Simulation summary

We ran r2SCAN on orthorhombic Sr₂Zn₃O₅ (space group No. 71) and found that its crystal density is 5.80 g/cm^3, its energy above the convex hull of competing phases is 82 meV per atom and its energy of cohesion is 4.32 eV atom⁻¹.

When the (100) surface of NbTeI (space group C2/m) is calculated with r2SCAN+D4, the specific surface energy is 0.12 J/m^2.

When Fe9GaGe2 (space group I4/mmm) is calculated with r2SCAN, the average volume per atom is 12.1 Å³/atom.

We ran r2SCAN on Fe2NiGa (space group F-43m) and found that its maximum local moment m_max is 2.86 Bohr magnetons, its magnetization is 1.32 T, its absolute value of the spin polarization at EF is 11 % and its energetic preference for ferromagnetism over the lowest-lying alternative ordering is 100.9 meV per magnetic atom. In experiments on it, the saturation moment per atom is 1.222 μB (inverse Heusler, Hg2CuTi type, SQUID magnetometry).

When tetragonal LiBaCu (space group No. 129) is calculated with r2SCAN, the average volume per atom is 28.1 Å³/atom.

When tetragonal Ga₄GeSb₂Te (space group No. 121) is calculated with HSE06+D3, the theoretical smallest direct gap is 1.07 eV, the bandgap calculated with spin–orbit coupling (SOC) is 0.74 eV, the crystal density is 5.63 g/cm^3 and the energy above the convex hull of competing phases is 7 meV per atom.

We ran r2SCAN on Cs2NaGdH2F4 (space group P-3m1) and found that its incompressibility is 29 GPa.

When tetragonal ordered In₀.₇₅Ga₀.₂₅P (space group No. 115) is calculated with r2SCAN+rVV10, the incompressibility is 75 GPa.

When hexagonal TbPdTl (space group No. 189) is calculated with r2SCAN, the crystal density is 11.75 g/cm^3, the energy above the convex hull of competing phases is -24 meV per atom and the D(EF) is 0.77 per eV per atom.

We ran r2SCAN on KPa2ScP4 (space group R-3m) and found that its incompressibility is 61 GPa.

We ran HSEsol on triclinic NdTiSbO₆ (space group No. 2) (remark: 4f levels left out) and found that its theoretical smallest direct gap is 4.53 eV.

We ran r2SCAN+U+rVV10 on Ni7PtGa16S32 (space group C2/m) and found that its modulus of elasticity in shear is 26 GPa and its Young modulus is 65 GPa.

We ran r2SCAN on rhombohedral CaPtO₃ (space group No. 148) (treated as non-magnetic) and found that its average volume per atom is 12.7 Å³/atom. Experiment gives CaPtO3 (Cmcm) a volume of 11.40 Å³/atom (diffraction).

When SrPbW2O8 (space group I-4) is calculated with r2SCAN with spin-orbit coupling, the VB-edge spin splitting Δv from r2SCAN is 51 meV, the conduction-band-edge spin splitting calculated with r²SCAN is 124 meV and the valley splitting at the valence band maximum (r2SCAN) is 51 meV.

When V10Cd3C5 (space group P-3m1) is calculated with r2SCAN, the E_f is -0.43 eV atom⁻¹.

We ran r2SCAN+rVV10 on monoclinic CsIn₂GaTh₃Te₃ (space group No. 12) and found that its E_f is -1.01 eV atom⁻¹.